First-principles data

At the LAK level, α-Sn (Fd-3m) (+1% isotropic strain within the (001) plane) shows a N(E) within ~0.2 eV of E<sub>F</sub> of 0.040 states/eV per atom, an energy relative to the unstrained structure of 1.477 meV per atom and a mean biaxial stress (tension positive) of 0.594 GPa. According to PBE0@PBE, CdZn3S4 (P3m1) (+1.5% biaxial strain in the (0001) plane) has a theoretical direct band gap of 3.309 eV. When Cd0.25Zn0.75S (alloy, P63mc) is measured, the band gap is 3.2 eV (film, optical absorption). According to GGA-PBE, NbHf (Cmmm) has an E<sub>form</sub> of 0.13 eV/atom. According to Tersoff (force field), SiGe (Ama2) (uniaxial strain ∥ [010]: +1%) has a lowest zone-centre optic mode frequency (negative when imaginary) of 125.5 cm⁻¹.